First-principles data

Q: What does r²SCAN give for LaNiSnN (P4/nmm)?
A: The volume is 18.2 Å³/atom.

Q: What does LDA give for ZrTiSiGe (Pmm2) (2 + 2 superlattice)?
A: The formation energy is -0.60 eV/atom.

Task: estimate the r2SCAN+D3(BJ)-ATM result for ceria (ceric oxide) (Fm-3m).
Answer: volume 13.3 Å³/atom
Experiment gives it a volume of 13.18 Å³/atom (298 K, diffraction).

Q: What does r²SCAN give for Cu2CdGeSe2S2 (P-42m) (2 + 2 superlattice)?
A: The volume is 21.4 Å³/atom.

Task: estimate the MACE-MPA-0 (machine-learned potential) result for AgAuCu4 (Amm2) (1 + 1 superlattice).
Answer: shear modulus (Hill average) 37.05 GPa, Young's modulus (Hill average) 100.9 GPa, highest zone-centre vibration of the computed cell 191.8 cm⁻¹, Poisson's ratio (Hill average) 0.362, longitudinal speed of sound in a polycrystal 3.950 km/s and transverse speed of sound in a polycrystal 1.838 km/s

Q: What does LDA give for TaNbMo2C2 (P3m1)?
A: The density of states within about 0.4 eV of the Fermi level is 0.385 states/eV per atom.

Q: What does r²SCAN give for a sheet of ZrSeHI (two monolayers stacked with a 180° twist, selenium above hydrogen) (remark: doubtful)?
A: The electron affinity is 2.57 eV.

Q: What does SCAN give for Hf2TaNbMn4 (P4/mmm) (1:1 superlattice)?
A: The density of states within about 0.4 eV of the Fermi level is 0.669 states/eV per atom, the spin polarisation near the Fermi level is -45.44 % and the largest spin moment on one atom is 0.464 μB.